Computed values

At the PBEsol+D3(BJ) level, Ca1 K2 S1 Te2 Zn1 in #8 shows a calculated band-gap energy of 2.14 eV.
According to B3LYP, Ge3 Se1 Sn2 Te4 in #160 has a calculated band-gap energy of 1.18 eV.
According to evGW0@r2SCAN, Bi1 I1 O6 Rb2 in #225 (at the lattice parameters of K2BiIO6) has a calculated band-gap energy of 2.93 eV.
According to DFT-LDA, Ca1 N6 in #70 has a calculated band-gap energy of 3.43 eV.
At the DFT-LDA level, SrB2PtO6 in R-3 shows a calculated band-gap energy of 2.22 eV.
At the HSE12s level, Mg2Hf4CN in P-3m1 shows a calculated band-gap energy of 0.00 eV.
According to HSE, Co4 Sc1 Zn1 in #216 (+4.5% [111] uniaxial strain) has a calculated band-gap energy of 0.00 eV.
At the SG4 level, hcp argon in #194 (at a pressure of 8 GPa) shows a calculated band-gap energy of 9.47 eV. Measurements on Ar (Fm-3m) at ambient pressure find a band gap of 14.2 eV (exciton series limit in absorption and reflection).